{"compound": "rock-salt VC", "space_group": "Fm-3m", "system": "at 12 GPa", "method": "GFN1-xTB (tight binding)", "volume per atom [Å³ per atom]": 8.3, "measured": "VC (Fm-3m) at ambient pressure: volume = 9.14 Å³/atom (diffraction)"}
{"compound": "titanium orthosilicate", "space_group": "P2", "system": "biaxially strained by +1% in the (010) plane", "method": "MACE-MPA-0 (machine-learned potential)", "volume per atom [Å³ per atom]": 16.4}
{"compound": "TaNb3As2Sb2", "space_group": "Pmm2", "method": "GGA-PBEsol", "volume per atom [Å³ per atom]": 19.0}
{"compound": "MgZnO2", "space_group": "P3m1", "system": "P3m1 order with 17% unlike pairs", "method": "GGA-PBE", "volume per atom [Å³ per atom]": 12.4}
{"compound": "aluminum nitride", "system": "at 3 gigapascals", "method": "r²SCAN+D4", "volume per atom [Å³ per atom]": 10.2, "measured": "AlN (P63mc) at ambient pressure: volume = 10.43 Å³/atom (diffraction)"}
{"compound": "MnFe2Ni3", "space_group": "C2/m", "system": "uniaxial strain ε = -3% along [100]", "method": "MEAM (force field)", "volume per atom [Å³ per atom]": 11.4}
{"compound": "GaAlBN3", "space_group": "P3m1", "method": "AM05", "volume per atom [Å³ per atom]": 9.2}
{"compound": "LaZn2", "space_group": "Imma", "system": "at 2 gigapascals", "method": "GGA-PBEsol", "volume per atom [Å³ per atom]": 20.3, "measured": "LaZn2 (Imma) at ambient pressure: volume = 23.00 Å³/atom (diffraction)"}
{"compound": "InGaAl2Sb4", "space_group": "P-42m", "method": "GGA-PBE", "volume per atom [Å³ per atom]": 31.6}
{"compound": "Se", "space_group": "P3121", "system": "+2% uniaxial strain along [11-20]", "method": "r²SCAN+D3(BJ)", "volume per atom [Å³ per atom]": 27.0, "measured": "unstrained Se (P3221): volume = 27.10 Å³/atom (diffraction)"}
{"compound": "NiTa2", "space_group": "Fm-3m", "method": "PBE+rVV10L", "volume per atom [Å³ per atom]": 17.4, "measured": "NiTa2 (I4/mcm): volume = 15.55 Å³/atom (diffraction)"}
{"compound": "Hf5NbN6", "space_group": "P-3m1", "system": "biaxially strained by +0.5% in the (0001) plane", "method": "LDA", "volume per atom [Å³ per atom]": 11.1}
{"compound": "CuGaSeTe", "space_group": "I212121", "method": "LDA", "volume per atom [Å³ per atom]": 23.3}
{"compound": "rocksalt sodium iodide", "system": "at 4 gigapascals", "method": "r²SCAN", "volume per atom [Å³ per atom]": 28.6, "measured": "NaI (Fm-3m) at ambient pressure: volume = 33.90 Å³/atom (diffraction)"}
{"compound": "matlockite-type BaFCl", "space_group": "P4/nmm", "system": "biaxially strained by +1.6% in the (001) plane", "method": "GGA-PBE", "volume per atom [Å³ per atom]": 24.2, "measured": "unstrained BaFCl (P4/nmm): volume = 23.56 Å³/atom (diffraction)"}
{"compound": "Hf4AuAgAl6", "space_group": "C2/m", "system": "biaxially strained by +2% in the (001) plane", "method": "GGA-PBEsol", "volume per atom [Å³ per atom]": 17.5}